Simulation summary

We ran rev-vdW-DF2 on Heusler Co2TiGa and found that its lattice constant a is 5.795 Å. Experimentally, it has a = 5.85 Å (Heusler).
When alpha-Mg3Bi2 (P-3m1, trigonal) is calculated with LAK, the bulk modulus B_0 is 35 GPa. In experiments on it, the bulk modulus is 38.4 GPa (resonant ultrasound spectroscopy).
We ran r2SCAN+D4 on zircon-type YAsO4 and found that its mean atomic volume is 13.0 Å³/atom. Experimentally, it has a volume of 12.40 Å³/atom (diffraction).
We ran vdW-DF-cx on zinc blende AlAs and found that its longitudinal elastic wave velocity is 5.81 km/s, its transverse speed of sound is 3.30 km/s and its Debye temperature θ_D is 381 K. In experiments on it, the longitudinal speed of sound is 5.7 km/s (approximate, derived from GaAs/AlAs superlattice line frequencies with elastic model, along growth axis, Raman folded acoustic phonons) and the Debye temperature is 416 K (single crystal).
We ran BLYP on Pt2B (P63/mmc, hexagonal) and found that its formation enthalpy is -0.14 eV atom⁻¹.
When α-Al2O3 (R-3c, rhombohedral) (at the r²SCAN equilibrium geometry) is calculated with r2SCAN with independent particles and G0W0's gap, at 589 nm, the index of refraction is 1.67 and the double refraction is 0.00925. In the lab, it shows a refractive index of 1.76 (sapphire, visible) and a size of the birefringence of 0.008 (corundum, ruby and sapphire varieties).
When cubic BaSnO3 (at the r²SCAN equilibrium geometry) is calculated with G0W0@PBE, the calculated E_gap is 2.57 eV. In the lab, it shows a band gap of 3.1 eV (perovskite).
We ran G0W0@r2SCAN, plus r2SCAN's shift by spin-orbit coupling on monazite-type SrSeO4 (at the r²SCAN equilibrium geometry) and found that its calculated smallest direct gap is 7.42 eV.